ordered ZrI0.5Br1.5 in P-6m2, no. 187, start: r²SCAN
functional: GW (G0W0@r2SCAN)
computed energy band gap: 0.85 eV

Sc3Ni3SiAs2 in P-62m, no. 189
functional: DFT-r2SCAN
computed energy band gap: 0.00 eV

Cs2KYBr6 in Fm-3m
functional: r2SCAN0
computed energy band gap: 6.59 eV

Ra2AcBiO6 in I4/m, no. 87
functional: DFT-HSE06
computed energy band gap: 3.38 eV

Na2TiN2 in I-42d, no. 122
functional: DFT-HSE06
computed energy band gap: 3.13 eV

CsK2Cd3As3 in P-62m, no. 189
functional: HSEsol
computed energy band gap: 0.36 eV

Ba4HfSb2Se2S in R3m, no. 160
functional: DFT-HSE06
computed energy band gap: 0.19 eV

Li2Ga7 in R3m, no. 160
functional: DFT-r2SCAN
computed energy band gap: 0.12 eV

Tl2Cd2Te3 in Pnnm, no. 58
functional: DFT-r2SCAN
computed energy band gap: 1.11 eV

NaCdAs in P63/mmc, no. 194
functional: DFT-r2SCAN
computed energy band gap: 0.19 eV

Cs2AgBr4 in I4/mmm, no. 139
functional: r2SCAN+rVV10
computed energy band gap: 0.00 eV

Li2MgF4 in R-3m, no. 166
functional: r2SCAN+rVV10
computed energy band gap: 6.53 eV

MoGaB in Pmma, no. 51
functional: DFT-r2SCAN
computed energy band gap: 0.00 eV

K3NaZrO4 in P-43m
functional: DFT-HSE06
computed energy band gap: 3.64 eV

Cs2HfS3 in C2/m
functional: r2SCANh
computed energy band gap: 3.04 eV

CaSiF6 in R-3
functional: DFT-HSE06
computed energy band gap: 9.73 eV

Na3CuMn2Te4 in Cm, no. 8
functional: DFT-r2SCAN
computed energy band gap: 1.69 eV

RbZnAl2P3 in P42/mmc, no. 131
functional: DFT-HSE06
computed energy band gap: 1.14 eV

CaO3(BrO3) in P21/m, no. 11
functional: DFT-HSE06
computed energy band gap: 3.28 eV

bismuth(III) arsenate in I41/amd, no. 141
functional: DFT-r2SCAN
computed energy band gap: 4.05 eV

LaCu2Si2 in I4/mmm, no. 139
functional: DFT-r2SCAN
computed energy band gap: 0.00 eV
expt.: band gap 0 eV (ThCr2Si2 type, a metal, no gap)

SrPd2Ge2 in I4/mmm, no. 139
functional: DFT-PBEsol
computed energy band gap: 0.00 eV
expt.: band gap 0 eV (ThCr2Si2 type, a metal, no gap)

Cs2MgH4 in I4/mmm
functional: DD-RSH-CAM with spin-orbit coupling
computed energy band gap: 5.28 eV

Na3RhH4 in Cmcm, no. 63
functional: DFT-HSE06
computed energy band gap: 1.51 eV

Cs2MgSe2 in Ibam, no. 72
functional: HSEsol
computed energy band gap: 3.24 eV

K3Ag(PO4)2 in C2/m, no. 12
functional: DFT-r2SCAN
computed energy band gap: 0.41 eV

KTlTe2 in I222, no. 23
functional: r2SCAN+rVV10
computed energy band gap: 0.00 eV

gadolinium chromite in Cmcm, no. 63
functional: r2SCAN+U
computed energy band gap: 1.47 eV
expt.: GdCrO3 (Pnma): band gap 3.21 eV (powder, UV-Vis diffuse reflectance)

Cs2KLaCl6 in Fm-3m, no. 225
functional: r2SCAN0
computed energy band gap: 7.45 eV

KLiSi2O5 in Cm
functional: DFT-r2SCAN
computed energy band gap: 4.83 eV

Cu2MgS2 in P42/nmc, no. 137
functional: HSEsol
computed energy band gap: 1.61 eV

C4Cl4 in P-1, no. 2
functional: DFT-HSE06
computed energy band gap: 3.04 eV